DFT results

Formula, Symmetry, Case, Method, Remark, Theoretical energy band gap [eV], experimental value
In2GaAlAs3N, Pm, -, DFT-LDA, -, 0.00, -
TiTaC2, R-3m, "(10-10) slab, 4.5-Å-thick slab", DFT (PBEsol), -, 0.00, -
HfTiO4, I-4m2, -, DFT (PBEsol), -, 2.24, "HfTiO4 (orthorhombic, Pbcn): optical gap 3.42 eV (film, as deposited, indirect allowed transition, XPS Hf:Ti 0.48:0.52, optical absorption)"
Cu2O, Pn-3m, "(111) surface, 5.0 Å film", HSE03, -, 1.74, bulk Cu2O (Pn-3m): band gap 2.0 eV (0 K)
Lu2Si3N4O3, P-421m, "(100) slab, 11.4-Å-thick slab", DFT (PBE), -, 1.44, -
PtNiAl3, -, "(11-20)-oriented slab, ca. 8 Å thick, outermost aluminum exchanged for ruthenium", DFT (PBEsol), -, 0.00, -
PtCdSb3, I4mm, -, LDA (VWN), -, 0.00, -
hcp iridium, -, "(10-10) slab, 11.8-Å-thick slab", vdW-DF-C09, -, 0.00, "bulk Ir (phase not stated): band gap 0 eV (metallic, no gap)"
wurtzite BP, P63mc, -, WC, -, 0.99, BP (F-43m): band gap 2.0 eV (298 K)
YSc2InN4, I-4m2, -, HSE06 hybrid DFT, -, 1.78, -
cesium hexabromoplatinate(IV) (Cs2PtBr6), -, "(110)-oriented slab, slab thickness of about 8 Å, surface indexed in the ordered cell", TPSS, -, 1.82, -
ordered PdTe0.5S1.5, -, 2D sheet, HSE06 hybrid DFT, "doubtful: the step to a band edge, which was taken from another method's bands, may not hold here", 1.94, -
ordered PdSn0.5Ge0.5, Pmn21, -, LDA (VWN), -, 0.00, -
ordered MgI1.75Br0.25, P3m1, -, PBE0@PBE, -, 5.17, -
L10 CuNi, P4/mmm, -, revPBE, -, 0.00, -
CuPt-ordered InSb0.5As0.5, -, "(11-20) slab, 6.7-Å-thick slab", WC, -, 0.29, "InSb0.5As0.5 (alloy, zinc blende, F-43m): band gap 0.11 eV (film, 5 K, magneto-infrared transmission)"